Calculated properties

Ca₆Si₂SO (C2/m, No. 12) / DFT-PBEsol / mean electron effective mass: 0.22 m_e
HfNb2RuN4 (P3m1) / DFT-r2SCAN / density: 9.826 g/cm³ / mean distance to the nearest neighbour: 2.137 Å / lattice constant a: 3.049 Å / lattice constant c: 10.94 Å / mean distance from the Ru site to its 6 nearest neighbours: 2.285 Å
Cd₃Hg₃S₄Se₂ (P3m1, No. 156) / PET-OMAD-S+D3(BJ) (machine-learned potential) / volume: 25 Å³/atom
La₂NiSi₃ (Pmm2, No. 25) / MS-PBEl / formation energy: -0.7 eV/atom
orthorhombic BaSi2 (Pnma), +1.6% biaxial strain in the (010) plane, other dimensions held / DFT-r2SCAN (remark: without LO-TO splitting) / highest zone-center phonon frequency: 500 cm-1; vs experimental value: BaSi2 (orthorhombic, Pnma): highest zone-centre phonon 486 cm⁻¹ (film, Raman microscopy)
full-Heusler TiFe₂Ge (Fm3̄m, No. 225) / DFT-HSE06 / lowest optical phonon at the zone centre (negative if imaginary): 249.7 cm⁻¹
Mg3Cu2In (P4/mmm), on the lattice of Mg3Pd2In / DFT-r2SCAN / phonon-limited resistivity at 300 K: 7 μΩ cm
GeSi₇ (P4̄m2, No. 115), under biaxial strain of +4.5% in the (001) plane / PBEsol0 (remark: doubtful) / calculated smallest direct gap: 1.204 eV
NiAl₂ (I4/mcm, No. 140) / DFT-HSE06 / calculated band gap: 0.0 eV
HfMoZrCN2 (Cmcm), at 16 GPa / DFT-r2SCAN / lattice constant a: 4.449 Å / lattice constant b: 13.32 Å / lattice constant c: 4.434 Å / density: 10.25 g/cm³ / mean distance to the nearest neighbour: 2.179 Å / shortest distance from N to its first shell of neighbours: 2.186 Å
AuCu₇ (Fm3̄m, No. 225) / DFT-PBEsol / formation energy: 0.0 eV/atom
TiMo (Fd-3m) / PET-OMAD-S (machine-learned potential) / formation energy: -0.1 eV/atom
Sc2GeTe4 (R-3m) / HSE06+D3(BJ) / calculated band gap: 0.0 eV
LaBiO₂Cl₂ (P4mm, No. 99) / PET-OMAD-S (machine-learned potential) / bulk modulus: 55 GPa
Y3AsS2 (P-3m1), on the lattice of Sc3AsS2 / DFT-r2SCAN / density of states within about 0.2 eV of the Fermi level: 0.302 states/eV per atom / Drude plasma energy (mean over directions): 5.537 eV / Drude plasma energy (in the basal plane): 5.759 eV / Drude plasma energy (along c): 5.064 eV / resistivity times mean free path, ρλ (mean over directions): 14.21 10⁻¹⁶ Ω m² / resistivity times mean free path, ρλ (in the basal plane): 13.01 10⁻¹⁶ Ω m²
PbO (P63mc) / vdW-DF / calculated band gap: 1.9 eV; vs experimental value: PbO (tetragonal, P4/nmm): band gap 1.9 eV (indirect)
Ga₃Al₂P₄Sb (R3m, No. 160) / PET-OMAD-S (machine-learned potential) / lowest optical phonon at the zone centre (negative if imaginary): 40.26 cm⁻¹
BaPdSiGe₂ (I4mm, No. 107) / DFT-r2SCAN / density of states within about 0.2 eV of the Fermi level: 0.378 states/eV per atom / Drude plasma energy (mean over directions): 5.212 eV / Drude plasma energy (in the basal plane): 5.660 eV / Drude plasma energy (along c): 4.173 eV / resistivity times mean free path, ρλ (mean over directions): 15.01 10⁻¹⁶ Ω m² / resistivity times mean free path, ρλ (in the basal plane): 13.39 10⁻¹⁶ Ω m²
tin tetrachloride (C2/c, No. 15), under 3 GPa / B3PW91 / calculated smallest direct gap: 4.657 eV
SrPdNiZn (R3m, No. 160) / MS2 / density of states within about 0.2 eV of the Fermi level: 0.625 states/eV per atom / mean Fermi velocity: 4.428 10⁵ m/s
Sb2Te2Se (Immm) / MACE-MPA-0 (machine-learned potential) / formation energy: -0.1 eV/atom
Mg₂RuIn₂Ga (C2/m, No. 12) / DFT (LDA) / density of states within about 0.4 eV of the Fermi level: 0.438 states/eV per atom
SnGe5C2 (R3m), +1.5% biaxial strain in the (0001) plane, other dimensions held / PET-OMAD-S (machine-learned potential) / lowest optical phonon at the zone centre (negative if imaginary): 47.16 cm⁻¹
indium monosulfide (Pnnm, No. 58) / PET-OMAD-S (machine-learned potential) / volume: 23 Å³/atom; vs experimental value: volume 23.29 Å³/atom (diffraction)
Bi₂Si₂O₇ (C2/m, No. 12) / SevenNet-l3i5 (machine-learned potential) / formation energy: -2.1 eV/atom
Zr₂Ga (I4/mcm, No. 140) / HISS (remark: without LO-TO splitting) / highest zone-center phonon frequency: 238 cm-1
Lu₂Mn₃NiSn₄ (C222, No. 21), constrained to the Lu₂Mn₃NiGe₄ lattice / DFT-PBEsol / mean distance to the nearest neighbour: 2.479 Å / mean distance from the Sn site to its 5 nearest neighbours: 2.382 Å
MgZnPb2As4 (I-4) / HISS / calculated band gap: 0.4 eV
PtSi₂ (Cmce, No. 64) / r2SCAN+SOC / volume: 15 Å³/atom
Nb₃Fe (Fm3̄m, No. 225) / mBEEF (remark: doubtful: a missing or small moment may come from starting with too little spin, or none) / volume: 16 Å³/atom
LiBaScAs₂ (I4̄m2, No. 119) / DFT-r2SCAN / calculated band gap: 1.0 eV
Ag4I3Br (I-42m) / SevenNet-0 (machine-learned potential) / lowest optical phonon at the zone centre (negative if imaginary): 25.61 cm⁻¹